PtSn2S5Se (space group P3m1), -1% [0001] uniaxial strain by HSE06@PBE (remark: doubtful: the step to a band edge, which was taken from another method's bands, may not hold here) -> calculated band gap 1.00 eV
ordered ScGa0.5Al0.5 (space group Cmmm) by optB86b-vdW -> calculated band gap 0.00 eV
Fe4ScLa (space group F-43m), +1% [001] uniaxial strain by PBEsol -> calculated band gap 0.00 eV
ordered W0.75Mo0.25S2 (space group P-6m2) by PBEsol -> calculated band gap 0.85 eV; vs lab value: W0.75Mo0.25S2 (alloy, P63/mmc): band gap = 2.27 eV (1 layer, 300 K, scanning tunnelling spectroscopy)